Calculated properties

[PBEsol] orthorhombic calcium fluoride: computed minimum vertical band gap = 7.708 eV; vs experiment: CaF2 (Fm-3m): smallest direct gap = 12.1 eV (far-UV reflectance)
[PBEsol+D3(BJ)] monoclinic CdHgMgTe3 (Cm, monoclinic): orientationally averaged effective hole mass (harmonic average) = 0.154 mₑ
[PBEsol] rhombohedral GaN2Y (R3m, rhombohedral): E_f = -0.89 eV per atom
[AM05] monoclinic CuRhTi (C2/c, monoclinic), +3% biaxial strain parallel to (010): computed band-gap energy = 0.00 eV
[r2SCAN] tetragonal Ag4Au2NbS8Ta (P-4m2, tetragonal), -3% biaxial strain parallel to (001): average volume per atom = 25.9 A^3/atom
[r2SCAN] tetragonal TiZn (P4/nmm, tetragonal), lattice fixed to that of TiAg: DOS within ~0.2 eV of E_F = 0.872 states/eV per atom
[HSE06] hexagonal Mo3Ru4W (P-6m2, hexagonal): bulk modulus K = 322 GPa
[r2SCAN-L] tetragonal Cl2F2KV (P4/mmm, tetragonal): computed band-gap energy = 0.00 eV
[PBEsol] tetragonal AlAu6Zr (P4/mmm, tetragonal): computed band-gap energy = 0.00 eV
[optB88-vdW] tetragonal Ta3W2Zr (P4/mmm, tetragonal): average volume per atom = 18.1 A^3/atom
[LDA] GaBAsSb (Pmm2): DOS within ~0.2 eV of E_F = 0.036 states/eV per atom
[r2SCAN] tetragonal CaCuGe2Pt (I-4m2, tetragonal): mass density = 8.130 g/cc, mean NN distance = 2.626 Å, a-axis lattice constant = 4.215 Å, lattice parameter c = 10.21 Å, ⟨d_NN⟩ (Pt site, 4-fold coordination) = 2.474 Å
[SevenNet-l3i5 (machine-learned potential)] orthorhombic O3Sr2Zn (Immm, orthorhombic) (remark: without LO-TO splitting): highest optical phonon frequency at Γ = 504 cm⁻¹
[LDA] cubic Co2NbZn (Fm-3m, cubic), +2.4% biaxial strain parallel to (001) (remark: doubtful): strain energy per atom = 2.657 meV/atom, average in-plane normal stress (+ tensile, − compressive) = 2.985 GPa
[rVV10] cubic PtRh (Pm-3m, cubic): average volume per atom = 15.7 A^3/atom
[r2SCAN] tetragonal CuK4O2RbSe (P4/mmm, tetragonal): static dielectric constant κ = 7.4